[r2SCAN+rVV10] Pt₃P₂S₈ in P3̄m1, No. 164: first-order pressure coefficient of the electronic gap = -272 meV/GPa, calculated band gap volume deformation potential = 4.76 eV, calculated aV (lowest direct gap) = 4.66 eV, inverse volume compressibility = 17.5 GPa
[r²SCAN] Mg₂Co₃Ga in R3̄m, No. 166: heat of formation = -0.1 eV per atom
[HSE] PdSe2 in P21/c: calculated smallest direct band-gap energy Eg,dir = 1.28 eV, calculated fundamental gap including spin–orbit effects = 1.04 eV; vs observed: PdSe2 (layered pentagonal, Pbca): band gap = 0.5 eV (optical transmission and reflection)
[r2SCAN+rVV10] PdPtTe₄ in P2/m, No. 10: bare Drude plasma energy = 4.43 eV, lowest of the three principal unscreened plasma energies = 4.12 eV, lowest plasmon energy = 18.68 eV, Q_LSP (−ε′/ε″) at 633 nm = 0.56, αs (opaque sample) = 31 %, visible light transmittance of a 10 nm film = 18 %
[r²SCAN] Pd₃GeBi₂ in Cmc2₁, No. 36: interband contribution to ε2 at 3 eV = 14, interband contribution to ε2 at 5 eV = 6.7
[r2SCAN+rVV10] SrCa2Cu2 in Cmc21: electric field gradient (EFG) Vzz at strontium nuclei = -3.21 ×10²¹ V/m², electric field gradient asymmetry η at the strontium nucleus = 0.62, absolute value of the nuclear quadrupole coupling constant of strontium = 23.7 MHz, highest Sr NQR frequency = 3.82 MHz
[r²SCAN] CaNiAl₉ in P6₃/mmc, No. 194: K0 = 80 GPa
[r²SCAN] Mg₂Rh₄Zn₃ in C2/m, No. 12: mean Bader charge on magnesium atoms = 1.60 e, mean Bader charge on rhodium atoms = -0.95 e, mean Bader charge on zinc atoms = 0.21 e